With DFT-PBE, we obtain for Ca2Mg5Si8O22(OH)2 [C2/m] a lattice constant a of 10.009 Å, a length of lattice vector b of 18.238 Å, a cell parameter along the c axis of 5.342 Å and an interaxial angle β of 104.30 degrees.
With DFT (LDA), we obtain for β-gallium(III) selenide a formation enthalpy of -0.55 eV/atom. As measured, Ga2Se3 (phase not stated) has a formation enthalpy of -406 kJ/mol, or -0.8416 eV/atom.
With OFR2, we obtain for B1 lead selenide a mean atomic volume of 28.4 Å^3/atom. As measured, it has a volume of 28.45 Å³/atom (120 K, diffraction).
With optB86b-vdW, we obtain for chalcopyrite zinc germanium phosphide a bulk modulus of 78 GPa. Experiment gives it a bulk modulus of 79 GPa (energy-dispersive x-ray diffraction in a diamond anvil cell).